DFT results

A15 Mo3Ge [Pm-3n], Sb substituting for Ge, 1 in 8
functional: r2SCAN
density of states within about 0.4 eV of the Fermi level: 0.492 states/eV per atom

Li [Im-3m]
functional: HSE06
volume: 20.7 Å³ per atom
measured: volume = 21.61 Å³/atom (293 K, diffraction)

AlBaGe [P6₃/mmc, hexagonal]
functional: optB88-vdW
density of states within about 0.4 eV of the Fermi level: 0.505 states/eV per atom

hexagonal Laves phase V₂Zr(101̄0) surface, 4.5 Å thin film
functional: vdW-DF2
remark: doubtful: it includes the strain energy of another functional's geometry
surface energy: 1.86 J/m²